First-principles data

We ran rVV10 on C12H24N2Se2 (space group P-1) and found that its theoretical minimum vertical band gap is 1.448 eV.

We ran HSE06+D3 on C4F6 (space group No. 166) (at 1.5 GPa) and found that its theoretical minimum vertical band gap is 7.639 eV.

We ran BEEF-vdW on GeSi2 (space group No. 164) ((0001) plane strained biaxially by -1.2%) and found that its theoretical minimum vertical band gap is 0.824 eV.

When SOF2 (space group P21/c) (at 1 GPa) is calculated with DD-PBE0, the theoretical minimum vertical band gap is 9.385 eV.

We ran HSE06+D3 on GaAlS3 (space group Cmc21) and found that its theoretical minimum vertical band gap is 3.756 eV.

When Pb6S2SeTe3 (space group No. 12) is calculated with HSE06, the theoretical minimum vertical band gap is 1.062 eV and the median optical transition energy is 2.784 eV.

Experimentally, C22F14 (P21/c) has a band gap of 2.5 eV (film, 10 nm). When C22F14 (space group P21/c) (-1% biaxial strain in the (010) plane) is calculated with r²SCAN+D3(BJ), the theoretical minimum vertical band gap is 0.491 eV.

When C12H14Cl4N4O2Pt (space group No. 2) (at 1.5 GPa) is calculated with rVV10, the theoretical minimum vertical band gap is 1.555 eV.

We ran HSE06@PBE on Y3Lu3Ta2O14 (space group No. 5) ([010], [001] shear strain component = +3.6%) and found that its theoretical minimum vertical band gap is 5.698 eV.

We ran HSE06 on MgHg4S2Se3 (space group No. 160) (at the lattice parameters of MgCd4S2Se3) and found that its theoretical minimum vertical band gap is 0.384 eV.

We ran non-SCC DFTB+LJ (tight binding) on C10H12N2 (space group No. 14) (at 2 GPa) and found that its theoretical minimum vertical band gap is 5.688 eV.

When MgCd3SeTe3 (space group No. 38) is calculated with PBEsol, the theoretical minimum vertical band gap is 0.649 eV.